Calculated properties

At the PBE level, TaNbCN (P3m1) shows an atomic volume of 10.9 Å³/atom.
According to LDA, tetragonal Ru2LaRbO6 (P4/mmm) (on the lattice of KLaRu2O6) has a magnetic moment of 0.00 Bohr magnetons per atom.
According to r²SCAN, chalcopyrite-type zinc silicon phosphide has an elastic modulus C13 of 67.89 GPa, an elastic modulus C33 of 148.2 GPa, an elastic modulus C44 of 77.56 GPa, a Poisson's ratio (Hill) of 0.236, a longitudinal sound speed in the polycrystalline material of 7.134 km s⁻¹ and a transverse acoustic velocity v_T in polycrystalline form of 4.192 km s⁻¹.
Measurements on AlGa2N3 (alloy, P63mc) find a band gap of 4.09 eV (film, photoluminescence peak). According to B3LYP, trigonal AlGa2N3 (P3m1) has a calculated energy band gap of 4.29 eV.
At the PBEsol level, RuCoSi4 (R-3m) (at 7.5 GPa) shows an a-axis length of 3.689 Å, a length of lattice vector c of 20.03 Å, a ρ of 5.745 g cm⁻³, a nearest-neighbor distance averaged over all atoms of 2.275 Å, a minimum distance from Co to its nearest neighbors of 2.225 Å and a maximum distance from Co to its first-shell neighbors of 2.285 Å.
According to PBE+D3(BJ), trigonal Ga2S2Se (P-3m1) (at 2 GPa) has an atomic volume of 21.6 Å³/atom.
According to BLYP, rhombohedral ordered Sc0.8In0.2N (R-3m) (+1.6% biaxial strain in the (0001) plane) has an E(ε) − E(0) of 7.505 meV per atom and an average of the two in-plane principal stresses (tension taken as positive) of 6.382 GPa.
According to PET-OMat-S (machine-learned potential), monoclinic TiTa5C2N4 (Cm) has a softest optical mode frequency at q = 0 (negative if unstable) of 144.0 cm-1.
According to PBEsol, rhombohedral sodium yttrium sulfide (R-3m) has an elastic modulus C33 of 68.91 GPa, an elastic modulus C44 of 26.65 GPa, a Poisson's ratio (Hill) of 0.232, a longitudinal sound speed in the polycrystalline material of 5.249 km s⁻¹, a transverse acoustic velocity v_T in polycrystalline form of 3.101 km s⁻¹ and a Debye temperature from elastic constants of 364.6 K.
Measurements on NiFe (P4/mmm) find a volume of 11.49 Å³/atom (diffraction). According to MACE-MPA-0 (machine-learned potential), rhombohedral NiFe (R-3m) has an atomic volume of 11.4 Å³/atom.
According to PET-MAD-S 1.6 (machine-learned potential), IrInBi (F-43m) has an atomic volume of 23.1 Å³/atom.
At the LDA level, hexagonal PbYAsI2 (P-6m2) (remark: doubtful: it includes the strain energy of another functional's geometry) shows an E_form of -0.57 eV/atom.
According to PBE, anatase-type zirconium dioxide (-2% biaxial strain in the (110) plane) (remark: doubtful) has a harmonic average of the effective mass of holes over crystal directions of 1.758 m0.
At the PBEsol level, a free-standing 2D crystal of Mo3Se5Te (remark: doubtful) shows an ionization potential of 5.11 eV.
At the GFN1-xTB (tight binding) level, monoclinic ordered Ge0.3Si0.7 (Cm) (-2% biaxial strain in the (100) plane) shows an E(ε) − E(0) of 9.152 meV per atom and an average of the two in-plane principal stresses (tension taken as positive) of -3.298 GPa.
According to PBEsol, cubic gallium antimonide (+2% biaxial strain in the (001) plane) has an E(ε) − E(0) of 5.196 meV per atom and an average of the two in-plane principal stresses (tension taken as positive) of 1.526 GPa.
According to PBE, CrFeGa2 (P4/mmm) (+2.4% uniaxial strain along [110]) has an a-axis length of 3.021 Å, a length of lattice vector c of 5.934 Å, a ρ of 7.586 g cm⁻³, a nearest-neighbor distance averaged over all atoms of 2.548 Å, a minimum distance from Cr to its nearest neighbors of 2.657 Å and a maximum distance from Cr to its first-shell neighbors of 3.021 Å.
At the PBEsol level, trigonal CrSi4NbN6 (P-3m1) shows an atomic volume of 9.0 Å³/atom.
At the PBE level, MnO (P42/mmc) (on the lattice of CuO) shows a nearest-neighbor distance averaged over all atoms of 1.959 Å and an average distance from the Mn site to its 4 nearest neighbors of 1.959 Å.
At the PBE level, hexagonal MoTiN2 (P-6) (-1% uniaxial strain along [11-20]) (remark: doubtful) shows an average DOS within approximately ±0.4 eV of the Fermi level of 0.237 states/eV per atom.
According to Stillinger-Weber (force field), trigonal ordered HgS0.5Te0.5 (P3m1) (-2% biaxial strain in the (0001) plane) has an E(ε) − E(0) of 5.033 meV per atom and an average of the two in-plane principal stresses (tension taken as positive) of -1.381 GPa.
At the PBE level, hexagonal BNbC2 (P63mc) shows an E_form of 0.51 eV/atom.
At the PBE level, a sheet of Sc2SeTe2 shows a calculated energy band gap of 0.72 eV.
At the PBE level, cubic AlNb4Te8 (F-43m) (remark: doubtful) shows an average DOS within approximately ±0.4 eV of the Fermi level of 0.539 states/eV per atom.